DFT results

A sheet of Sn3Se5S (R3) (2 layers) was studied in PBE+D3(BJ), where its cleavage energy equals 0.36 J/m2. Within rVV10, ScSbSeTe2 (R3m) is found to have a c13 of 19.87 GPa, a c33 of 49.36 GPa, a c44 of 18.54 GPa and a VRH Poisson's ratio of 0.265. A neutral missing arsenic atom (v_As) (next to 6 Te) in As2Sb2SeTe5 (Cm) (30-atom host supercell) was studied in PBE+D3, where its calculated largest energy gap near the Fermi level equals 0.294 eV and its calculated ε(lowest unoccupied) − ε(highest occupied) equals 0.000 eV. The (110) surface of GeSiO4 (I41md) (6.5 Å film) was studied in PBE0@PBE, where its electron affinity χ equals 4.62 eV. the (100) Ni3Sn surface (Pmmn) (10.5 Å thick film) was studied in GGA-PBE, where its workfunction equals 4.83 eV. Within PBE+D3(BJ), MoSSe3Ti (P3m1) is found to have a DOS within ~0.4 eV of E_F of 0.264 states/eV per atom. Within PBE+D3(BJ), a magnesium dopant on a silver site (Mg_Ag) in rock-salt AgCl (Fm-3m) (6.25% Mg doping) is found to have a calculated largest energy gap near the Fermi level of 1.104 eV and a calculated ε(lowest unoccupied) − ε(highest occupied) of 0.000 eV. In experiments on undoped AgCl (Fm-3m), the band gap is 3.2 eV (indirect). Within GGA-PBEsol, Nb2W3 (C2/m) is found to have a cell parameter a of 13.19 angstrom, a length of lattice vector b of 4.513 angstrom, a c-axis length of 2.759 angstrom, a D_calc of 15.06 g/cc, an average nearest-neighbor distance of 2.728 angstrom and a conventional-cell β of 98.02 degrees. Within DFT-LDA, the (100) Ag4Br5Na surface (C2/m) (12.0 Å thick film) (remark: doubtful: it includes the strain energy of another functional's geometry) is found to have a surface formation energy of 0.33 J/m2. The (111) surface of Au (Fm-3m) (11.8 Å film) was studied in GGA-PBEsol, where its average nearest-neighbor distance equals 2.889 angstrom, its separation of the film's two opposite outermost atomic planes equals 9.433 angstrom and its shortest interatomic distance d_min equals 2.881 angstrom. CdMgO3Zn (P3m1) was studied in MACE-MPA-0 (machine-learned potential), where its min. optical phonon freq. at Γ (imag. as negative) equals 53.58 1/cm. Within GGA-PBEsol, the (110) C5Ta2TiW2 surface (I4/mmm) (8.8 Å thick film) is found to have a surface formation energy of 1.61 J/m2. A (110)-cut slab of CaCd2La (with a thickness of about 11 Å) was studied in rVV10, where its workfunction equals 3.48 eV. A neutral missing tantalum atom (v_Ta) in CNTaW (Pmm2) (32-atom host supercell) was studied in GGA-PBE, where its DOS within ~0.4 eV of E_F equals 0.211 states/eV per atom. Within HSE03, the (100) AgBrCl3Li3 surface (I4mm) (5.2 Å thick film) is found to have a calculated smallest direct gap of 4.844 eV. Within r²SCAN, Au2Mn (I4/mmm) is found to have a net spin moment of 1.39 Bohr magnetons per atom. Measurements on it find a saturation moment per atom of 1.16 μB (in a saturating field, field-induced ferromagnetic state, above 20 kOe). Within GGA-PBE, a tantalum dopant on a titanium site (Ta_Ti) (site 2 of 2) in C5Si3Ti2 (P3m1) (substituted fraction x = 1/6) is found to have a cell parameter a of 3.191 angstrom, a c-axis length of 13.27 angstrom, an average nearest-neighbor distance at the 4-coordinate dopant site of 2.040 angstrom and a relative change in mean atomic volume of 0.837 %. the (0001) Ti surface (P6/mmm) (13.2 Å thick film) was studied in GGA-PBEsol, where its DOS within ~0.2 eV of E_F equals 1.341 states/eV per atom. A lead dopant on an aluminum site (Pb_Al) (site 2 of 4) in Al2InN3 (P3m1) (25% Pb doping) was studied in WC (remark: doubtful), where its total spin magnetic moment of the cell equals 0.000 μ_B and its largest local magnetic moment (spin contribution) equals 0.000 μ_B. Within CHGNet 0.3.0 (machine-learned potential), the (001) cubic GaS8V4 surface (4.8 Å thick film) is found to have a surface formation energy of 0.15 J/m2. The (110) surface of Fe2CoNi (P4/mmm) (8.1 Å film) was studied in GGA-PBEsol (remark: doubtful: the cells may differ in a second way, such as a distortion that only some of them made, so their differences needn't come from the stated change), where its DOS within ~0.2 eV of E_F equals 0.784 states/eV per atom and its near-E_F spin polarization equals -61.90 %. Within r²SCAN, a neutral missing aluminum atom (v_Al) (site 3 of 6) in Al12Mo2NbTa (Pmmm) (32-atom supercell, referenced to the pure elements) is found to have a formation energy of 1.20 eV. Within GGA-PBE, high-temperature clinoenstatite (MgSiO3) (C2/c) is found to have an E_f of -2.83 eV/atom. Measurements on MgSiO3 (Pbca) find a formation enthalpy of -1546 kJ/mol (298.15 K, critical evaluation of calorimetric and phase-equilibrium data). the (10-10) ordered Mg0.5Zn0.5O surface (R-3m) (4.3 Å thick film) was studied in MACE-MPA-0 (machine-learned potential), where its surface formation energy equals 1.77 J/m2.